Simulation summary

rhodium(III) bromide in C2/m, at 4 GPa by DFT-LDA (remark: without LO-TO splitting) → highest zone-center phonon frequency 279 cm-1
C$_4$NbVW$_2$ in Cmmm by DFT (PBEsol) → volume 10.1 Å³/atom
FeLa$_2$MnO$_6$ in R-3 by r2SCAN meta-GGA → net magnetic moment 0.70 μB/atom
BaAuCdGe2 in I-4m2 by DFT (PBEsol) → formation energy -0.48 eV/atom
AgBaBrI$_2$ in C2 by r2SCAN meta-GGA → volume 39.4 Å³/atom
Ag3AlGa2O6 in C2/m, on the lattice of Na3AlGa2O6 by CAM-B3LYP → calculated smallest direct gap 5.729 eV
AgSbSe$_3$ in Cmcm by r2SCAN+D4+SOC → density of states within about 0.4 eV of the Fermi level 0.213 states/eV per atom
AlGePSr$_2$ in P2$_1$/m by DFT (PBEsol) → lowest optical phonon at the zone centre (negative if imaginary) 39.38 cm⁻¹
L12 Pd$_3$Pt in Pm-3m, under biaxial strain of -3% in the (001) plane by r2SCAN meta-GGA → density of states within about 0.2 eV of the Fermi level 1.701 states/eV per atom, energy relative to the unstrained cell 15.90 meV/atom, mean in-plane stress, positive in tension -6.268 GPa
Ag$_5$Ni in Cmmm by EAM (force field) → lowest optical phonon at the zone centre (negative if imaginary) 97.10 cm⁻¹
HfPd in P4/nmm by r2SCAN+rVV10 → density of states within about 0.2 eV of the Fermi level 0.740 states/eV per atom
Cd$_3$Mg$_3$Se$_5$Te in P3m1, [0001] axis strained uniaxially by -2.4% by DFT (PBEsol) → lowest optical phonon at the zone centre (negative if imaginary) 20.94 cm⁻¹
CuMgPdY in F-43m by DFT-LDA → density of states within about 0.2 eV of the Fermi level 0.631 states/eV per atom, mean Fermi velocity 5.851 10⁵ m/s
rutile molybdenum dioxide in P4$_2$/mnm by r2SCAN+SOC → net magnetic moment 0.67 μB/atom
CaMgRb$_2$Sb$_2$ in P-4m2 by DFT (PBEsol) → volume 36.3 Å³/atom
AlAs$_3$BGa in P3m1, +3% biaxial (0001) strain at constant perpendicular cell length by PBEsol+SOC (remark: doubtful: the gap is so narrow that the bands may be crossed or inverted) → calculated band gap 0.02 eV
AlAsGaInP$_2$ in Cm by DFT-LDA → formation energy -0.38 eV/atom
K2MoCl4Br2 in I4/mmm by DFT (PBEsol) → net magnetic moment 0.22 μB/atom
CuRh$_2$Sn in P4/mmm by DFT (PBEsol) → elastic constant C13 184.7 GPa, elastic constant C33 237.2 GPa, elastic constant C44 114.2 GPa, Drude plasma energy (mean over directions) 3.582 eV, Drude plasma energy (in the basal plane) 3.447 eV, Drude plasma energy (along c) 3.840 eV
Cu$_2$La$_2$Zn in Immm by DFT (PBEsol) (remark: without LO-TO splitting) → highest zone-center phonon frequency 202 cm-1
rock-salt titanium carbide by r2SCAN-L → volume 10.2 Å³/atom; vs experiment: volume 10.13 Å³/atom (diffraction)
Cu$_4$LaLuNi$_6$ in P6/mmm by PBEsol+DMFT → largest lasting moment of a d shell in the paramagnet 0.126 μB, largest instantaneous moment of a d shell 1.002 μB, mass enhancement of the quasiparticles 1.525
F$_6$NiW in R-3 by MACE-MPA-0 (machine-learned potential) → volume 14.4 Å³/atom
MgSb$_2$Sr$_2$ in Cmc2$_1$, uniaxial [001] strain of -2.4%, laterally clamped by AM05 → energy relative to the unstrained cell 2.151 meV/atom, uniaxial stress, positive in tension -0.803 GPa
Y2Sc2AlN5 in R3m, -1% uniaxial strain along [1-100] by r2SCAN meta-GGA → energy relative to the unstrained cell 1.090 meV/atom, uniaxial stress, positive in tension -2.937 GPa
Au$_4$Mg$_3$Sn in Im-3m by OFR2 (remark: doubtful: it includes the strain energy of another functional's geometry) → formation energy -0.41 eV/atom
CaHfSe$_3$ in P-1 by HSE06 hybrid DFT → lowest optical phonon at the zone centre (negative if imaginary) 20.97 cm⁻¹
Al$_3$Zr$_4$ in P6/mmm by r2SCAN meta-GGA → formation energy -0.52 eV/atom
CdZn4S3Se2 in R3m by DFT (PBEsol) → lowest optical phonon at the zone centre (negative if imaginary) 35.78 cm⁻¹
Ir$_2$NiRh in I-4m2 by r2SCAN meta-GGA → volume 13.2 Å³/atom
KAg3HfSe4 in P-43m by r2SCAN meta-GGA (remark: without LO-TO splitting) → highest zone-center phonon frequency 251 cm-1
CuGe$_2$La$_2$Pd in P-6m2, [1-100] axis strained uniaxially by +2.4% by WC → calculated band gap 0.00 eV